When ordered In0.5Ga0.5As (space group P-4m2) (keeping the InGaP2 lattice) is calculated with MACE-MPA-0 (machine-learned potential), the K0 is 91 GPa. When ordered Ta0.5Nb0.5P (space group Imm2) (+0.75% [010] uniaxial strain) is calculated with PBE, the lattice parameter a is 3.326 Å, the cell length b is 3.373 Å, the lattice parameter c is 11.40 Å, the mass density is 8.718 g/cm3, the mean nearest-neighbor separation is 2.538 Å and the distance from phosphorus to the closest atom in its first coordination shell is 2.535 Å. We ran PBE+D3(BJ) on ordered Sb2Se1.5Te1.5 (space group Pmn21) ((010) plane strained biaxially by +1%) and found that its calculated band-gap energy is 0.34 eV. In the lab, unstrained Sb2Se1.5Te1.5 (alloy) shows an optical gap of 0.09 eV (optical properties). We ran PBEsol on InGa3Al2N6 (space group Cm) ((010) plane strained biaxially by -1.5%) and found that its calculated minimum direct band gap is 1.931 eV. We ran HSE03 on tetragonal bismuth oxide bromide and found that its calculated band-gap energy is 2.83 eV. Measurements on BiOBr (P4/nmm) find a band gap of 2.92 eV (experimental value quoted from Springer Materials). When PtAuSn8 (space group C222) is calculated with r²SCAN, the ΔHf is -0.09 eV per atom. When ordered Ge0.7Si0.3 (space group R3m) is calculated with PET-OMAD-S (machine-learned potential), the minimum optical phonon frequency ω_min at the Γ point (imaginary modes negative) is 45.54 cm⁻¹. We ran PBEsol on TaTi2PtSi4 (space group Pmmm) and found that its DOS within ~0.2 eV of EF is 0.752 states/eV per atom. When SnC7 (space group Cm) is calculated with PET-OMat-S (machine-learned potential), the minimum optical phonon frequency ω_min at the Γ point (imaginary modes negative) is 21.79 cm⁻¹. We ran SevenNet-0 (machine-learned potential) on SnHfO2S (space group P4/mmm) and found that its K0 is 129 GPa. When InGa2P3 (space group P3m1) is calculated with PET-OMAD-S (machine-learned potential), the C44 is 31.88 GPa, the Hill-averaged Poisson ratio is 0.282, the hardness (Vickers, empirical estimate) is 5.527 GPa, the speed of sound (longitudinal, polycrystalline) is 5.239 km/s, the polycrystalline transverse sound velocity is 2.885 km/s and the Debye temperature (elastic) is 342.4 K. When InGaScAlO6 (space group Cm) (+3% [010] uniaxial strain) is calculated with PBEsol, the energy relative to the unstrained structure is 7.254 meV/atom and the tension-positive uniaxial stress is 7.061 GPa. We ran PBEsol on Hg2Zn4Se3Te3 (space group P3m1) (remark: doubtful) and found that its Voigt–Reuss–Hill shear modulus is 17.90 GPa, its Hill-averaged Young's modulus is 48.11 GPa, its C11 is 71.77 GPa, its C12 is 42.67 GPa, its C13 is 33.71 GPa and its C33 is 100.9 GPa. We ran PBE on K2NiF4-type barium orthostannate and found that its ΔHf is -2.32 eV per atom. When La4Fe3O10 (space group I4/mmm) is calculated with PBEsol, the ΔHf is -2.62 eV per atom. We ran PBE on Ca4Al2TaNbO12 (space group I4/mmm) (remark: doubtful) and found that its harmonic mean of the directional hole effective masses is 1.335 m₀. When Ti5Ge3 (space group P63/mcm) (-2% biaxial strain in the (11-20) plane) is calculated with PBEsol, the lattice parameter a is 7.416 Å, the lattice parameter c is 5.044 Å, the mass density is 6.218 g/cm3, the mean nearest-neighbor separation is 2.541 Å, the distance from germanium to the closest atom in its first coordination shell is 2.531 Å and the largest Ge–ligand distance in the first coordination shell is 3.046 Å. Experiment gives unstrained Ti5Ge3 (P63/mcm) a = 7.556, c = 5.223 Å (polycrystal, powder XRD). We ran PET-OMat-S (machine-learned potential) on ordered GeTe0.75Se0.25 (space group R3m) and found that its Voigt–Reuss–Hill shear modulus is 17.72 GPa, its Hill-averaged Young's modulus is 44.09 GPa, its C11 is 67.26 GPa, its C12 is 19.56 GPa, its C13 is 20.98 GPa and its C33 is 27.06 GPa. We ran rev-vdW-DF2 on α-tin monoselenide (+1.5% [010] uniaxial strain) and found that its lattice parameter a is 11.73 Å, its cell length b is 4.269 Å, its lattice parameter c is 4.388 Å, its mass density is 5.974 g/cm3, its mean nearest-neighbor separation is 2.769 Å and its distance from selenium to the closest atom in its first coordination shell is 2.769 Å. Experiment gives SnSe (orthorhombic Pnma layered) a = 11.518, b = 4.162, c = 4.444 Å (295 K, Pnma setting, X-ray diffraction, on the paper's own axes). Experiment gives unstrained SnSe (orthorhombic distorted rock salt, Pnma) a density of 6.18 g/cm³ (300 K). We ran PBE on BaLaGaO4 (space group I4mm) (-1.5% [001] uniaxial strain) and found that its minimum optical phonon frequency ω_min at the Γ point (imaginary modes negative) is 53.51 cm⁻¹, its orientationally averaged electronic relative permittivity εr,∞ is 4.795, its n_avg (long-wavelength limit, mean over directions) is 2.190 and its Δn (ne − no) is 0.079. We ran GW (G₀W₀@PBE) on ScGaAl2N4 (space group P3m1) ((0001) plane strained biaxially by -1.5%) and found that its calculated minimum direct band gap is 4.396 eV. We ran HSE06@PBE on ordered Cd0.5Zn0.5S (space group P3m1) (-1.2% [0001] uniaxial strain) and found that its calculated band-gap energy is 2.50 eV. We ran PBE on lithium phosphate (Li3PO4) (space group Pmn21) (keeping the Li3VO4 lattice) and found that its calculated band-gap energy is 5.39 eV. As measured, unstrained Li3PO4 (Pnma) has an optical gap of 8.37 eV (single crystal, 78 K, optical absorption edge at K = 100 cm-1). When ZrGeSi2O8 (space group C2) (C2-ordered, unlike-pair fraction 50%) is calculated with MACE-MPA-0+D3(BJ) (machine-learned potential), the ΔHf is -2.71 eV per atom.